Simulation summary

GGA-PBEsol gives the (11-20) surface of scandium thallium sulfide (ScTlS2) [P63/mmc] (9.3 Å thick) an ionization energy of 4.3 eV. PBE+D3(BJ) gives the (001) surface of rutile GeO2 [P42/mnm] (8.7 Å film) an ionization energy of 7.0 eV. GGA-PBEsol predicts that the (11-20) Sn2GeSi surface [P3m1] (d_slab = 8.6 Å, hydrogen termination) has an ionization energy of 4.5 eV. In experiments on GaN (P63mc), the ionisation energy is 7.5 eV (p-type; sum of electron affinity and band gap). GGA-PBE predicts that the (110) zinc-blende gallium(III) nitride surface [F-43m] (4.8 Å thick) has an ionization energy of 5.5 eV. PBE+D3(BJ) predicts that the (11-20) surface of Al3PAs2 [P3m1] (8.0 Å film) has an ionization energy of 5.5 eV. GGA-PBEsol predicts that Zn replacing Tl (Zn_Tl) in a sheet of TlGeF3 (substitution level 1/4) (remark: doubtful) has an ionization energy of 4.4 eV. GGA-PBE gives the (11-20) CuPt-ordered Ga2PAs surface (4.0 Å thick) an ionization energy of 5.4 eV. GGA-PBEsol predicts that the (110) surface of PbSnTe2 [P4/mmm] (12.7 Å film) has an ionization energy of 4.2 eV. rev-vdW-DF2 gives a free-standing 2D crystal of cadmium(II) chloride (CdCl2) [R-3m] (3-layer-thick film) an ionization energy of 8.1 eV. r2SCAN+rVV10 predicts that the (100) surface of potassium aluminum tetrafluoride (KAlF4) [I-4m2] (11.0 Å thick) has an ionization energy of 9.3 eV. When In2O3 (Ia-3) is measured, the ionisation energy is 8.15 eV. HSE06@PBE gives the (0001) corundum-type indium sesquioxide surface [R-3c] (9.8 Å thick) an ionization energy of 7.5 eV. GGA-PBE predicts that a (11-20) film of LuScSbBi (about 9 Å thick, with P for the outermost Bi) has an ionization energy of 4.1 eV. RPBE+D3(BJ) predicts that a free-standing 2D crystal of indium monosulfide (InS) [P63/mmc] (2-layer-thick film) has an ionization energy of 6.2 eV. revTPSS gives the (10-10) surface of scandium gallium nitride (Sc2GaN3) [P-3m1] (8.2 Å thick) an ionization energy of 4.2 eV. As measured, InSb (F-43m) has an ionisation energy of 4.8 eV (photoemission threshold). LAK gives the (10-10) wurtzite indium(III) antimonide surface (8.1 Å thick) an ionization energy of 4.7 eV. PBE+D3 predicts that the (11-20) surface of copper indium aluminum oxide (Cu2InAlO4) [P-3m1] (6.1 Å thick) has an ionization energy of 4.6 eV. GGA-PBEsol predicts that Pb replacing In (Pb_In) in a sheet of indium gallium selenide (InGaSe2) (substitution level 1/8) (remark: doubtful) has an ionization energy of 4.7 eV. optB86b-vdW predicts that a free-standing 2D crystal of hafnium zirconium sulfide (HfZrS4) [C2/m] (2-layer-thick film) has an ionization energy of 6.5 eV. optB88-vdW predicts that a sheet of MoSSe [P-3m1] (2 layers) has an ionization energy of 6.0 eV. LDA predicts that a sheet of Ge2Bi2Se5 [P-3m1] (2 layers) has an ionization energy of 5.5 eV. PBE+D3 predicts that a sheet of SnSb2Te4 has an ionization energy of 4.6 eV. GGA-PBEsol predicts that a thin (11-20)-oriented layer of Ga2NAs (ca. 7 Å thick, in the ordered crystal's own setting, outermost As sites occupied by P) has an ionization energy of 5.1 eV. HSE06@PBE predicts that the (100) surface of Ga2AlP3 [I-4m2] (5.8 Å film) has an ionization energy of 6.0 eV. r²SCAN gives the (11-20) surface of hafnium zirconium selenide (HfZrSe4) [R-3m] (9.9 Å thick) an ionization energy of 4.9 eV. r²SCAN gives a sheet of BN [Fmm2] (4 layers) an ionization energy of 5.9 eV. Measurements on SnS2 (2H polytype, hexagonal layered, P-3m1) find an ionisation energy of 6.44 eV (single crystal, (001) face, 300 K, XPS valence band and secondary electron cut-off). LDA predicts that the (001) surface of tin(IV) sulfide (SnS2) [Fd-3m] (7.9 Å thick) has an ionization energy of 6.1 eV. r2SCAN+D4 gives the (11-20) wurtzite lithium chloride surface (11.8 Å thick) an ionization energy of 8.0 eV. r²SCAN gives a neutral Se-on-S antisite (site 1 of 3) in a sheet of Sn2S3Se (36-atom cell) an ionization energy of 6.5 eV. vdW-DF-cx gives a sheet of HfSn2S5Se [Cm] (2 layers) (remark: doubtful) an ionization energy of 6.5 eV. HSE06@PBE predicts that the (11-20) Zn3SeTe2 surface [P3m1] (6.4 Å thick) has an ionization energy of 5.9 eV. RPBE gives the (100) rock-salt germanium monotelluride surface (18.0 Å thick) (remark: doubtful: the cells may differ in a second way, such as a distortion that only some of them made, so their differences needn't come from the stated change) an ionization energy of 4.1 eV. HSE gives a free-standing 2D crystal of Sn2GeSe6 [C2/m] (layer number N = 1) an ionization energy of 6.3 eV.